How well do first-principles methods describe LiCeGe2 (Pnma)?

Volume. Calculations give 20.99 Å³/atom with r2SCAN. In the lab it is 20.87 Å³/atom (200 K, diffraction).